Computed values

Q: What does HSE06@PBE give for Cs2HgBr4 in P21 (on the lattice of Cs2HgI4)?
A: The calculated band gap is 3.94 eV.

Task: estimate the GW (G₀W₀@PBE) result for sodium telluride in Fm-3m.
Answer: calculated band gap 3.36 eV

Task: estimate the GW (G₀W₀@PBE) result for CsKCdSe<sub>2</sub> in P-4m2.
Answer: calculated band gap 1.97 eV

Q: What does GGA-PBEsol give for Nb<sub>6</sub>PbGe in P-6m2 (fixed V<sub>6</sub>PbGe cell)?
A: The calculated band gap is 0.00 eV.

As measured, LiMgN (alloy, Fm-3m) has a band gap of 3.3 eV.
Q: What does HSE06@PBE give for LiMgN in Pnma?
A: The calculated band gap is 3.52 eV.

Q: What does DFT-LDA give for HfTaSi<sub>4</sub> in F222?
A: The calculated band gap is 0.00 eV.

Task: estimate the HSE06 hybrid DFT result for a sheet of W2S3Se.
Answer: calculated band gap 2.46 eV

Q: What does PBE0@PBE give for a sheet of WS2 (+4.5% uniaxial strain along a shortest lattice vector)?
A: The calculated band gap is 2.58 eV.